Simulation summary

[DFT (PBEsol)] TiAl3-type TaPd3: cell volume per atom = 14.9 Å^3/atom; vs observed: volume = 15.01 Å³/atom (diffraction)
[PBE0] B1 lithium bromide: cell volume per atom = 20.6 Å^3/atom; vs observed: volume = 20.81 Å³/atom (diffraction)
[DFT (PBE)] β-sodium disulphide: cell volume per atom = 22.7 Å^3/atom; vs observed: Na2S2 (R-3m): volume = 26.23 Å³/atom (diffraction)
[RPBE] defect chalcopyrite mercury indium selenide: cell volume per atom = 32.5 Å^3/atom; vs observed: volume = 28.00 Å³/atom (diffraction)
[DFT (PBEsol)] Na1 O10 Te4 Y1 (P4_2/nbc, #133): cell volume per atom = 16.8 Å^3/atom; vs observed: volume = 16.82 Å³/atom (298 K, diffraction)
[DFT (PBE)] TaV2 Laves phase (Fd-3m, #227): cell volume per atom = 15.1 Å^3/atom; vs observed: volume = 15.29 Å³/atom (diffraction)
[BLYP] B10 Ba2 O17 (P-1, #2) (remark: it relaxed far from the starting structure): cell volume per atom = 11.6 Å^3/atom; vs observed: volume = 10.64 Å³/atom (296 K, diffraction)
[PBE0] β-HfB2O5: cell volume per atom = 8.5 Å^3/atom
[r2SCAN meta-GGA] Nb3Au (Pm-3n): cell volume per atom = 17.8 Å^3/atom; vs observed: volume = 17.73 Å³/atom (diffraction)
[r2SCAN meta-GGA] Pt2Si (I4/mmm): cell volume per atom = 15.4 Å^3/atom; vs observed: volume = 15.49 Å³/atom (diffraction)
[PBE0] europium(II) tungstate (EuWO4) (I4_1/a, #88): cell volume per atom = 14.8 Å^3/atom
[DFT-LDA] N3 P1 Zn2 (Cmc2_1, #36): cell volume per atom = 10.1 Å^3/atom
[revTPSS] Bi2 Ca1 (Cmcm, #63): cell volume per atom = 30.4 Å^3/atom; vs observed: volume = 30.82 Å³/atom (diffraction)
[BLYP] tetragonal AISe: cell volume per atom = 30.9 Å^3/atom; vs observed: volume = 27.27 Å³/atom (diffraction)
[LAK] tetragonal dimanganese boride (I4/mcm, #140): cell volume per atom = 10.4 Å^3/atom; vs observed: volume = 9.29 Å³/atom (diffraction)
[rev-vdW-DF2] BaH2 (Pnma): cell volume per atom = 18.1 Å^3/atom; vs observed: volume = 18.54 Å³/atom (diffraction)
[r²SCAN+D3] Ca2ZnSi2O7 (P-421m): cell volume per atom = 12.5 Å^3/atom; vs observed: volume = 12.80 Å³/atom (diffraction)
[MACE-MPA-0 (a learned potential that was trained on PBE), at its own relaxed structure and not DFT's] NaCl-type strontium monoxide: cell volume per atom = 17.5 Å^3/atom; vs observed: volume = 17.19 Å³/atom (298 K, diffraction)
[optB86b-vdW] perovskite BaZrS3 (Pnma): cell volume per atom = 24.7 Å^3/atom
[DFT-LDA] corundum-type dirhodium trioxide: cell volume per atom = 10.1 Å^3/atom
[r²SCAN+D3] trigonal caesium antimony chloride (P321, #150): cell volume per atom = 32.6 Å^3/atom; vs observed: volume = 33.68 Å³/atom (diffraction)
[optB86b-vdW] thorium oxide sulfide (ThOS) (P4/nmm, #129): cell volume per atom = 17.7 Å^3/atom; vs observed: volume = 17.66 Å³/atom (diffraction)
[HSEsol] In1 K1 Se2 (C2/c, #15): cell volume per atom = 31.3 Å^3/atom; vs observed: volume = 31.17 Å³/atom (diffraction)
[r²SCAN+D4] YbB6 (Pm-3m): cell volume per atom = 9.8 Å^3/atom